DFT results

At the r2SCAN meta-GGA level, 2H-AgAlO2 shows a mass density of 6.29 g/cm³, a ΔE vs. competing phases of -59 meV atom⁻¹ and a cohesive energy Ec of 5.22 eV per atom. According to r2SCAN+rVV10, Rb2CuTaTe4 (Fddd) has an incompressibility of 18 GPa. According to r2SCAN meta-GGA, Y2Si (Pnma) has a total magnetic moment per atom of 0.6 Bohr magnetons per atom. According to Boltzmann equation in r2SCAN, LaAsTe (Pnma) (temperature: 300) has a BTE-calculated mean phonon thermal conductivity κph at 300 K using the r²SCAN functional of 3.99 W/(m K), a 300 K lattice thermal conductivity (LTC) in the lowest-κ direction from r2SCAN Boltzmann transport calculations of 2.82 W/(m K), a ratio of maximum to minimum directional lattice thermal conductivity at 300 K from the Boltzmann transport equation with the r2SCAN functional of 1.96, a mean phonon Γ/ω at 300 K (r2SCAN BTE) of 1.02 % and an off-diagonal share of the lattice thermal conductivity at 300 K from r2SCAN Boltzmann transport of 2.84 %. At the r2SCAN+U+rVV10 level, CuAs2O6 (C2/m) shows an incompressibility of 171 GPa. According to r2SCAN meta-GGA, ZnS2O6F2 (R-3) has a mass density of 2.87 g/cm³, a ΔE vs. competing phases of -47 meV atom⁻¹ and a cohesive energy Ec of 4.03 eV per atom. According to r2SCAN meta-GGA, Ti6Ga2P (P-62m) has a total magnetic moment per atom of 0.0 Bohr magnetons per atom. At the HSE06 hybrid DFT level, La3AlO6 (Cmc2_1) shows a computed smallest direct band-gap energy Eg,dir of 5.86 eV. At the r2SCAN meta-GGA level, Zr2GeN (P6_3/mmc) shows a mass density of 7.04 g/cm³, a ΔE vs. competing phases of 138 meV atom⁻¹, a cohesive energy Ec of 6.29 eV per atom and a density of states at the Fermi level of 0.39 per eV per atom. According to r2SCAN meta-GGA, ordered Mg0.5Zn0.5 (Pmma) has an elastic shear modulus of 25 GPa and a Young modulus of 67 GPa. At the r2SCAN meta-GGA level, the (201) surface of Y2InGe2 (P4/mbm) shows an E_surf of 0.9 J m⁻². At the HSE06 hybrid DFT level, LiAuS (Fddd) shows a computed smallest direct band-gap energy Eg,dir of 2.22 eV and a computed band gap including spin-orbit coupling of 1.90 eV. At the r2SCAN meta-GGA level, TiMn8Ni9Al18 (C2/m) shows a mass density of 5.37 g/cm³, a ΔE vs. competing phases of 18 meV atom⁻¹, a cohesive energy Ec of 4.30 eV per atom and a density of states at the Fermi level of 0.40 per eV per atom. At the r2SCAN meta-GGA level, the (001) face of Mg2ZnO3 (Cmcm) shows an ionization energy of 5.3 eV. According to r2SCAN meta-GGA, Zn2InGaO5 (P6_3/mmc) has an elastic shear modulus of 57 GPa and a Young modulus of 154 GPa. In experiments on ZnTe (F-43m), the density is 5.636 g/cm³ (zincblende) and the cohesive energy is 2.28 eV per atom (printed per chemical bond, four bonds per atom pair). According to r2SCAN+rVV10, ZnTe (F-43m) has a mass density of 5.70 g/cm³, a ΔE vs. competing phases of -363 meV atom⁻¹ and a cohesive energy Ec of 2.63 eV per atom. According to r2SCAN+rVV10, Y2ReAl3 (R-3m) has a total magnetic moment per atom of 0.0 Bohr magnetons per atom. According to the study of doping limits (r2SCAN, against HSE06's band edges), zinc-blende MgSe has a CBM energy minus n-type Fermi-level pinning energy of -0.75 eV, a p-type pinning level E_pin − E_VBM of 0.32 eV and a larger of the n-type and p-type doping limits of 0.32 eV. According to GGA-PBEsol, CaTi2O5 (Pmmn) has an incompressibility of 69 GPa. At the r2SCAN meta-GGA level, the (103) face of NdPt2AlSi (P4/nmm) shows an E_surf of 1.4 J m⁻². At the r2SCAN meta-GGA level, Tb2Ni2Sn (Immm) shows an enthalpy of formation of -0.6 eV per atom. According to HSE06 hybrid DFT, SnIBr (Pnma) has a computed smallest direct band-gap energy Eg,dir of 3.07 eV and a computed band gap including spin-orbit coupling of 2.90 eV. According to r2SCAN meta-GGA, Tl2GeF6 (P-3m1) has a total magnetic moment per atom of 0.0 Bohr magnetons per atom. At the r2SCAN meta-GGA level, the (132) face of CaY5Ag6 (Cmmm) shows a work function of 3.2 eV. At the r2SCAN meta-GGA level, HfTaGe (I4/mmm) shows an elastic shear modulus of 75 GPa and a Young modulus of 196 GPa. According to r2SCAN meta-GGA, Zr2GeTe (R3m) has an enthalpy of formation of -1.0 eV per atom. According to HSE06 with spin-orbit coupling where it matters, at 300 K, ordered PbTe0.5S0.5 (R-3m) has a density of states effective mass of holes calculated with the HSE06 hybrid functional of 0.08 m0. Experiment gives BiSb3Te6 (alloy, R-3m) a band gap of 0.17 eV (FTIR absorption edge). At the HSE06+D3 level, BiSb3Te6 (R3m) shows a computed energy band gap of 0.3 eV. At the r2SCAN meta-GGA level, ordered Hf1.5Zr0.5N (C2/m) (face: (1 0 0), rich: N) shows a surface energy of the most stable (100) termination in the N-rich limit of 2.31 J m⁻². At the r2SCAN meta-GGA level, the (0001) surface of Li6Si (R-3m) shows an E_surf of 0.6 J m⁻². At the HSE06 hybrid DFT level, Ba2Hf7O16 (R-3) shows a computed smallest direct band-gap energy Eg,dir of 5.93 eV and a computed band gap including spin-orbit coupling of 5.70 eV. At the r2SCAN meta-GGA level, Ba5Si2N6 (P212121) shows a mass density of 5.60 g/cm³, a ΔE vs. competing phases of 1 meV atom⁻¹ and a cohesive energy Ec of 4.80 eV per atom.